PET-OMat (a learned potential that was trained on PBE), at its own relaxed structure and not DFT's run on α-diantimony tetroxide finished: atomic volume = 14 Å³/atom [measured: volume 12.90 Å³/atom (diffraction)]
CAM-B3LYP run on chalcopyrite silver thiogallate (No. 122), structure from r2SCAN relaxation finished: computed minimum direct energy gap = 4.94 eV [measured: band gap 2.73 eV (chalcopyrite, 300 K)]
SCAN run on spinel cadmium indate finished: atomic volume = 14 Å³/atom [measured: volume 13.75 Å³/atom (diffraction)]
r2SCANh run on gray arsenic (No. 166) (remark: it relaxed far from the starting structure) finished: atomic volume = 28 Å³/atom [measured: volume 21.53 Å³/atom (diffraction)]
BEEF-vdW run on Dy2S3 (Pnma) finished: a-axis length = 7.347 Å, b-axis length = 3.893 Å, cell parameter along the c axis = 15.255 Å [measured: a = 10.624, b = 3.866, c = 10.444 Å (X-ray diffraction, on the paper's own axes)]
optB86b-vdW run on tetragonal bismuth oxide iodide finished: formation energy per atom = -1.1 eV atom⁻¹
BEEF-vdW run on NdVO4 (I41/amd) finished: atomic volume = 15 Å³/atom [measured: volume 14.39 Å³/atom (diffraction)]
PBE+D3 run on orthorhombic Cs2MgGe3Se8 (No. 19) finished: computed minimum direct energy gap = 1.40 eV [measured: band gap 2.04 eV (orthorhombic)]
rVV10 run on orthorhombic palladium disulfide finished: atomic volume = 20 Å³/atom [measured: volume 18.99 Å³/atom (diffraction)]
r2SCAN+D3 run on B2 LuIr (Pm-3m) finished: a-axis length = 3.319 Å [measured: a = 3.332 Å (CsCl type)]
rev-vdW-DF2 run on 1T-vanadium diselenide finished: formation energy per atom = -0.7 eV atom⁻¹
r2SCAN+U, with HSE06's ε∞ run on BaSm2CuO5 (Pnma) finished: ε(0) = 19 [measured: static permittivity 16.5 (ceramic, microwave frequency)]
BLYP run on NaAl11O17 (P63/mmc) finished: a-axis length = 5.682 Å, cell parameter along the c axis = 22.914 Å [measured: a = 5.58, c = 22.45 Å (β-alumina)]
revPBE run on BN (F-43m) finished: computed minimum direct energy gap = 8.78 eV [measured: BN (hexagonal (layered), P63/mmc): smallest direct gap 6.42 eV (film, 300 K, photocurrent excitation spectroscopy)]
DFT-r2SCAN run on Be3Al2Si6O18 beryl finished: atomic volume = 12 Å³/atom [measured: volume 11.64 Å³/atom (diffraction)]
revPBE+D3 run on 2MC-Sb5O7I finished: computed Eg = 2.5 eV [measured: optical gap 3.3 eV (2MC, single crystal, 298 K, optical absorption edge)]